Calculated properties

hexagonal LiO [P63/mmc] by DFT (r2SCAN) => static k value 8.6
HgMg3Se4 [Amm2] by DFT (PBEsol) (remark: doubtful) => static k value 10.2
trigonal KLiMgTe2 [P3m1] by DFT (r2SCAN) => static k value 7.5
Ag2PAsO6 [P-1] by DFT (PBEsol) (remark: doubtful) => static k value 16.8
Ca2CdSeO6 [R3], on the lattice of Ca2CdTeO6 by DFT (PBEsol) => static k value 19.4
Ba3Sr3P3ICl2 [Cm] by DFT (r2SCAN) => static k value 13.9
InGaSTe [Pmn21] by DFT (PBEsol) (remark: doubtful) => static k value 19.5
monoclinic Zn3SSeTe [Cm], +2.25% [001]/[010] shear strain by DFT (r2SCAN) => static k value 9.8
trigonal Na2ThP2 [P-3m1], uniaxial [0001] strain of +4.5% by DFT (r2SCAN) => static k value 21.0
Mg2ZnCdSn2O8 [Imm2] by DFT (PBEsol) => static k value 10.5
gamma-Ge3N4 [Fd-3m], +3% uniaxial strain along [111], other dimensions held by DFT (r2SCAN) => static k value 15.7; vs expt.: Ge3N4 (phase not stated): static permittivity = 6.5 (film)
rhombohedral Li7TaO6 [R3], -2.4% biaxial strain parallel to (0001) by DFT (r2SCAN) => static k value 11.7
triclinic Mg2SiGePSb3 [P1] by DFT (r2SCAN) (remark: doubtful) => static k value 13.3
tetragonal RbKCa2As2 [P4mm] by DFT (PBEsol) => static k value 14.0
rhombohedral SrTiF6 (strontium hexafluorotitanate) [R-3m] by DFT (r2SCAN) (remark: doubtful: two programs disagree under PBEsol) => static k value 14.5
rhombohedral GaRhF6 [R-3] by DFT (PBEsol) => static k value 6.0
monoclinic MgZnCd2Te4 [Cm], -3% biaxial strain parallel to (010) by DFT (r2SCAN) => static k value 9.6
monoclinic AgH3NBr [P21/m] by DFT (r2SCAN) => static k value 6.5
triclinic GaAsSSe3 [P1] by DFT (r2SCAN) => static k value 9.7
NiAs-type magnesium telluride [P63/mmc], +1.5% biaxial strain parallel to (11-20) by AM05 => static k value 20.5; vs expt.: unstrained MgTe (β, wurtzite, P63mc): static permittivity = 6.1
Na2HgSiS2Se2 [C2] by DFT (r2SCAN) => static k value 12.9
orthorhombic Mg2ZrO4 [Pbam] by SOGGA => static k value 18.2
cubic Ba4S3Se [Pm-3m] by DFT (PBEsol) => static k value 15.2
post-perovskite MgGeO3 [Cmcm], +1% biaxial strain in the (100) plane, other dimensions held by DFT (r2SCAN) => static k value 27.4; vs expt.: unstrained MgGeO3 (Pbca): static permittivity = 6.8 (polycrystal, microwave dielectric measurement)